Calculated properties

| Formula | Space group | System | Method | Remark | Result | expt. |
|---|---|---|---|---|---|---|
| C8H5ClN4 | P-1 | - | CHGNet 0.3.0+D3(BJ) (machine-learned potential) | doubtful: it relaxed to a cell whose proportions differ from the given one's by over 8% | mean atomic volume 11 Å³/atom | volume = 11.48 Å³/atom (187 K, diffraction) |
| DyIBr | P21/m | - | rVV10 | - | E_f -2.0 eV atom⁻¹ | - |
| CuSmGe | #129 | - | HSE06 | not the ground state | magnetic moment per atom 1.8 μB per atom | - |
| Sr2HfO4 | I4/mmm | at 15 GPa | LDA | - | theoretical direct band gap 3.652 eV | - |
| AlGaCu₂S₄ | #82 | uniaxial strain ε = -3% along [110] | r²SCAN | - | directional harmonic mean hole mass ⟨1/m_h*⟩⁻¹ 0.676 m_e; ΔE vs. the undeformed cell 5.693 meV per atom; uniaxial stress (tension positive) -3.230 GPa | - |
| S | #139 | - | optB88-vdW | - | mean atomic volume 22 Å³/atom | S (Fddd): volume = 25.52 Å³/atom (diffraction) |
| ZnSr₂O₃ | #164 | - | PBEsol | doubtful: the cell is unstable against strain in DFT | elastic stiffness constant C11 127.1 GPa; elastic stiffness constant C12 133.7 GPa; elastic stiffness constant C13 73.54 GPa; elastic stiffness constant C33 190.5 GPa; elastic stiffness constant C44 44.86 GPa | - |
| Y3MnAl3Sn2 | P-62m | - | MACE-MPA-0 (machine-learned potential) | - | compression modulus 75 GPa | - |
| RhTlCs₂F₆ | #225 | - | WC | - | mean atomic volume 19 Å³/atom | - |
| Li₃Ge | #225 | - | r²SCAN | - | DOS near E_F (about ±0.2 eV) 0.322 states/eV per atom; average v_F 7.765 10⁵ m/s | - |
| Rh₄Ti₄AsP₃ | #215 | - | SOGGA | - | E_f -1.0 eV atom⁻¹ | - |
| WCo7 | Fm-3m | - | PET-OMat-S (machine-learned potential) | - | wavenumber of the lowest-lying optical phonon at the Brillouin zone centre (negative if imaginary) 92.69 cm⁻¹ | - |